Simulation summary

| Compound | Symmetry | System | Theory | Remark | Result | experiment |
|---|---|---|---|---|---|---|
| cubic NaClO<sub>3</sub> | - | - | r2SCAN | - | length of lattice vector a 6.556 angstrom | a = 6.568 Å (298 K) |
| monoclinic GaBa<sub>2</sub>Se<sub>4</sub> | #14 | - | optB86b-vdW | - | calculated electronic band gap 0.95 eV | band gap = 1.63 eV (UV/vis/NIR diffuse reflectance) |
| MoSi2-type Al<sub>2</sub>Os | - | - | BLYP | - | length of lattice vector a 3.227 angstrom; cell length c 8.362 angstrom | a = 3.162, c = 8.302 Å |
| α-MoO<sub>3</sub> | #62 | - | LDA | - | ΔH<sub>f</sub> -2.18 eV atom⁻¹ | formation enthalpy = -180.3 kcal/mol (orthorhombic MoO3 type, 298 K) |
| monoclinic Ti<sub>5</sub>Sr<sub>2</sub>Ba<sub>3</sub>O<sub>15</sub> | #12 | structure from r2SCAN with the rVV10 vdW correction | r2SCAN | - | electronic dielectric constant 5.88 | - |
| scheelite-type MoCaO<sub>4</sub> | #88 | - | HSE06+D3 | without LO-TO splitting | highest phonon wavenumber at q = 0 (without LO–TO splitting) 936 cm⁻¹ | highest zone-centre phonon = 879 cm⁻¹ (spontaneous Raman) |
| GaCl3 | C2/m | - | B3LYP | it relaxed far from the starting structure | ΔH<sub>f</sub> -1.25 eV atom⁻¹ | formation enthalpy = -525 kJ/mol (298 K, thermochemical tables) |
| hexagonal Hg<sub>3</sub>AsS<sub>4</sub>Br | #186 | geometry: r2SCAN | HISS | - | calculated minimum direct band gap 3.01 eV | - |
| tetragonal MoSrO<sub>4</sub> | - | - | r2SCAN | the highest of several in any direction | ω<sub>LO</sub>(Γ) 918 cm⁻¹ | - |
| NaSi3BO8 | P-1 | - | BEEF-vdW | - | ΔH<sub>f</sub> -2.64 eV atom⁻¹ | - |
| cubic NiO | - | - | LDA | - | bulk modulus K 252 GPa | bulk modulus = 191 GPa |
| cubic perovskite PbCsCl<sub>3</sub> | - | - | revTPSS | - | length of lattice vector a 5.707 angstrom | a = 5.599 Å (cubic perovskite, above 47 C) |
| rhombohedral Sb2Te3 | R-3m | - | vdW-DF2 | - | bulk modulus K 21 GPa | bulk modulus = 44.8 GPa (single crystal) |
| Ag2In2GeSe6 | Cc | on the r2SCAN+rVV10 structure | evGW0 | - | calculated electronic band gap 1.62 eV | optical gap = 1.59 eV (single crystal, 200 K) |
| AlB2-type MgB2 | P6/mmm | - | r²SCAN+D3 | - | modulus of elasticity in shear (isotropic) 133 GPa; polycrystalline Young's modulus E 311 GPa; isotropic transverse contraction ratio 0.170; C<sub>11</sub> 459 GPa; C<sub>12</sub> 52.9 GPa; C<sub>13</sub> 35.1 GPa | shear modulus = 115.6 GPa (polycrystal, 295 K, resonant ultrasound spectroscopy), Young's modulus = 272.5 GPa (ceramic, resonant ultrasound spectroscopy), Poisson's ratio = 0.181 (ceramic, resonant ultrasound spectroscopy) |
| monoclinic CrF<sub>2</sub> | #14 | - | LAK | - | net magnetic moment μ 1.33 μ_B/atom | - |
| BiAgCs<sub>2</sub>Br<sub>6</sub> double perovskite | - | - | r²SCAN+D4 | - | bulk modulus K 26 GPa | bulk modulus = 27.3 GPa |
| stibnite Sb2S3 | Pnma | - | HSEsol | - | ΔH<sub>f</sub> -0.28 eV atom⁻¹ | formation enthalpy = -36 kcal/mol (298 K) |
| α-KHF<sub>2</sub> | - | - | r²SCAN+rVV10 | - | binding energy per atom relative to free atoms 3.72 eV atom⁻¹ | - |
| skutterudite CoAs3 | Im-3 | on the r2SCAN structure | B3LYP | - | calculated electronic band gap 0.87 eV | band gap = 0.25 eV (thermal gap, approximate) |
| SiP2O7 | Pa-3 | - | LDA | the highest of several | ω<sub>LO</sub>(Γ) 1343 cm⁻¹ | - |
| orthorhombic Li<sub>2</sub>GeO<sub>3</sub> | #36 | geometry optimized at the r²SCAN-D4 level | r2SCAN | - | electronic dielectric constant 2.87 | - |
| cubic InMnNi<sub>2</sub> | #225 | - | r2SCAN | - | V/N 13.7 Å3/atom | volume = 14.01 Å³/atom (diffraction) |
| 2H-WSe<sub>2</sub> | - | - | PBE+U | the highest of several in any direction | ω<sub>LO</sub>(Γ) 300 cm⁻¹ | - |